First-principles data

With PET-OMat-S (machine-learned potential), we obtain for TiPdGe [P-62m] a mean atomic volume of 15.9 Å³ per atom. Measurements on TiPdGe (P-62m) find a volume of 15.52 Å³/atom (293 K, diffraction).

Calculations on stannite Ag2ZnSnTe4 with MACE-MPA-0 (machine-learned potential) yield a mean atomic volume of 33.2 Å³ per atom.